CuMnO2 (C2/m) by r2SCAN+U => maximum magnetic moment on an individual atom 3.39 Bohr magnetons, μ_0M_s 0.00 T, E(lowest non-FM order) − E(FM) -26 meV per magnetic atom [measured: ordered moment 3.03 μB (for Mn, roughly, at 4 K, by neutron diffraction, on a powder)]
FeCo$_{2}$LiO$_{6}$ (P1) by r2SCAN+U => maximum magnetic moment on an individual atom 3.85 Bohr magnetons, μ_0M_s 0.00 T, E(lowest non-FM order) − E(FM) -22 meV per magnetic atom